Computed values

r2SCAN run on PbFCl-type SrClF finished: electronic contribution to the dielectric constant = 2.76, frequency of the lowest-lying optical mode = 107 1/cm, frequency of the highest phonon mode = 376 1/cm; vs measured: electronic permittivity 2.71 (in the basal plane)
r2SCAN+rVV10 run on CaBi2Br2 (space group P-3m1) finished: net magnetization = 0.00 Bohr magnetons per atom
r2SCAN run on SrSnP (space group P4/nmm, No. 129) finished: mass per unit volume = 4.58 g cm⁻³, signed distance to the hull of all other phases (positive above) = -25 meV atom⁻¹, energy of cohesion = 3.69 eV atom⁻¹, total DOS at the Fermi energy = 0.28 per eV per atom
r2SCAN+rVV10 run on BaAgSb (space group P63/mmc, No. 194) (remark: without LO-TO splitting) finished: highest Γ-point phonon frequency = 147 1/cm
PBE run on SrNiSn4 (space group Cmcm, No. 63) finished: net magnetization = 0.00 Bohr magnetons per atom
r2SCAN run on Na2CdGeS4 (space group I-4, No. 82) finished: optical dielectric constant calculated with r2SCAN = 4.23
r2SCAN run on Ca5Pd2 (space group C2/c) finished: transport spin polarisation Pt (negative for minority spin) = 0.0 %, smallest principal value of the plasma frequency tensor = 2.32 eV, largest principal value of the plasma frequency tensor = 3.05 eV, ρλ figure of merit = 27.5 10⁻¹⁶ Ω m², resistivity × electron MFP, best axis = 22.9 10⁻¹⁶ Ω m², product of bulk resistivity and mean free path along the least favourable axis = 35.5 10⁻¹⁶ Ω m²
r2SCAN run on NaPdTe (space group F-43m) finished: mass per unit volume = 6.35 g cm⁻³, signed distance to the hull of all other phases (positive above) = 168 meV atom⁻¹, energy of cohesion = 3.05 eV atom⁻¹, total DOS at the Fermi energy = 0.64 per eV per atom
r2SCAN run on LiLuS2 (space group R-3m, No. 166) finished: optical dielectric constant calculated with r2SCAN = 5.41
r2SCAN run on TaO(PO4) (space group Cc, No. 9) finished: mass per unit volume = 5.45 g cm⁻³, energy of cohesion = 6.44 eV atom⁻¹
r2SCAN run on Li4Y3Si4 (space group Immm, No. 71) finished: volume = 18.3 Å³/atom
PBE run on SrNi2Be3Al6 (space group P6/mmm, No. 191) finished: net magnetization = 0.00 Bohr magnetons per atom
the Bethe-Salpeter equation (on r2SCAN's bands) run on zircon-type ScPO4 (space group I41/amd), gap: HSE06 finished: S1 exciton binding energy (BSE) = 1.246 eV, energy of the first bright exciton relative to the lowest singlet exciton = 80 meV, exciton singlet–triplet splitting = 14.1 meV
HSE06+D3 run on LiGe2P3 (space group Imm2, No. 44) finished: theoretical minimum direct energy gap = 1.06 eV, mass per unit volume = 3.50 g cm⁻³
PBEsol run on HfCu2 (space group I4/mmm, No. 139) finished: phonon-limited resistivity along the most conductive direction at 300 K = 29.30 uOhm cm, resistivity anisotropy ρ_max/ρ_min = 2.09, phonon-limited electrical resistivity at 77 K from the Ziman formula = 6.97 uOhm cm, phonon-limited TCR at 300 K = 0.35 % per K, Drude relaxation time at 300 K = 13.8 fs, unscreened plasma energy ħω_p calculated with the PBEsol functional = 3.17 eV
r2SCAN+D4 run on CuC4N3 (space group P1, No. 1) (remark: without LO-TO splitting) finished: highest Γ-point phonon frequency = 2280 1/cm
r2SCAN run on Cs2BiReO6 (space group R3m, No. 160) finished: E_f = -1.72 eV atom⁻¹
r2SCAN with independent particles and HSE06's gap, where absorption reaches 1 per μm run on AgMoO2(AsO4) (space group Pnma, No. 62) (remark: by direct transitions alone, 0.21 eV above the indirect gap) finished: absorption onset (α = 1 μm⁻¹) = 3.42 eV
r2SCAN+rVV10 run on TlInPo (space group P-3m1, No. 164) finished: mass per unit volume = 8.66 g cm⁻³, energy of cohesion = 2.67 eV atom⁻¹, total DOS at the Fermi energy = 0.223 per eV per atom
r2SCAN with independent particles and HSE06's gap, at long wavelengths run on Rb6Hg3Ge4O12 (space group P1) finished: independent-particle birefringence Δn in the long-wavelength limit = 0.141, static refractive index in the independent-particle approximation = 1.86
HSE06 run on NaGe2N3 (space group Cmc21) finished: theoretical band-gap energy = 4.04 eV
r2SCAN run on K2BaTa2O7 (space group I4/mmm, No. 139) (remark: without LO-TO splitting) finished: highest Γ-point phonon frequency = 818 1/cm
r2SCAN run on TlScSe2 (space group R-3m, No. 166), temperature: 600, carriers: electrons, doping: 19 finished: μe (AMSET, 600 K, second-best axis) = 4 cm² V⁻¹ s⁻¹, ratio of POP to total scattering rate for electrons in the pristine crystal at T = 600 K = 93 %, intrinsic electron–polar-phonon scattering rate at 600 K = 371.1 per ps, AMSET carrier mobility at an n-type doping level of 10¹⁹ cm⁻³ and T = 600 K = 3 cm² V⁻¹ s⁻¹, AMSET n-type conductivity at 600 K for n = 10¹⁹ cm⁻³ = 5.00 S/cm, deformation potential constant E1 for electrons = 1.6 eV
r2SCAN run on Ti2CuH3 (space group P4/nmm, No. 129) finished: mass per unit volume = 5.21 g cm⁻³, signed distance to the hull of all other phases (positive above) = 24 meV atom⁻¹, energy of cohesion = 3.79 eV atom⁻¹, total DOS at the Fermi energy = 0.43 per eV per atom